Calculated properties

crystal; space group; case; expt.; theory; remark; result
NaGaCl2; Cmcm; (010) surface; -; r2SCAN+rVV10; -; ionization potential (IP) 5.15 eV
monoclinic Sr₇Ni₅Ga₂O₂₀; C2, No. 5; -; -; r2SCAN+U; -; volume per atom 12.1 Å³/atom
AcOBr; P4/nmm; -; -; r2SCAN+D4; -; E_form -3.34 eV per atom
trigonal Y₃Al₄C₅; P3m1, No. 156; -; -; r2SCAN meta-GGA; -; "density 4.22 g cm⁻³; cohesive energy per atom 5.75 eV per atom; DOS at the Fermi level 0.227 per eV per atom"
Na3TlI4; Cmcm; -; -; r2SCAN+rVV10; -; volume per atom 34.6 Å³/atom
tetragonal KLiZnO₂; I-4m2, No. 119; -; -; r2SCAN meta-GGA; -; calculated energy band gap 2.79 eV
tetragonal Cs₂MgH₄; I4/mmm, No. 139; -; Cs2MgH4 (Pnma): volume = 23.59 Å³/atom (diffraction); r2SCAN meta-GGA; -; volume per atom 19.6 Å³/atom
PbZrMo2S6; P63/m; (0001) surface, another cut; -; r2SCAN meta-GGA; may be polar; E_surf 0.41 J m⁻²
SrCl2; P4/nmm; -; SrCl2 (Fm-3m): band gap = 7.5 eV; HSE06 hybrid DFT; -; calculated energy band gap 5.70 eV
Heusler Co2ZrSn; Fm-3m; pair: Sn Zr; -; PET-OMATPES, in a cluster expansion on structures that the potential relaxed and DFT didn't; or higher; "order–disorder T_c (MLIP cluster expansion) 4000 K; temperature for complete loss of chemical long-range order from an MLIP cluster expansion (CE) 4000 K"
rhombohedral Ba₄Sr₂Al₉; R-3m, No. 166; H interstitial defect (Hᵢ); -; r2SCAN meta-GGA; -; "binding energy of a single interstitial H atom 0.64 eV; change in cell volume induced by one extra hydrogen atom -4.1 Å^3; ΔM_tot of the cell on adding one H atom 0.00 μ_B"
Rh2GaSn3; Cmmm; -; -; r2SCAN meta-GGA; -; "density 9.15 g cm⁻³; cohesive energy per atom 4.29 eV per atom; DOS at the Fermi level 0.365 per eV per atom"
Li2BaPbS4; I-42m; -; -; r2SCAN+rVV10; -; volume per atom 24.1 Å³/atom
trigonal MgZr₄C₃N₂; P3m1, No. 156; -; -; r2SCAN meta-GGA; -; volume per atom 13.0 Å³/atom
Tm3Y2Pd2Tl; I-42m; -; -; r2SCAN meta-GGA; 4f moments left out; "maximum on-site magnetic moment 0.06 μ_B; saturation magnetization 0.04 T; absolute value of the spin polarization at E_F 0.0 %"
(111) L12 Pt₃Pb surface; Pm-3m, No. 221; -; -; r2SCAN meta-GGA; -; electron work function 4.77 eV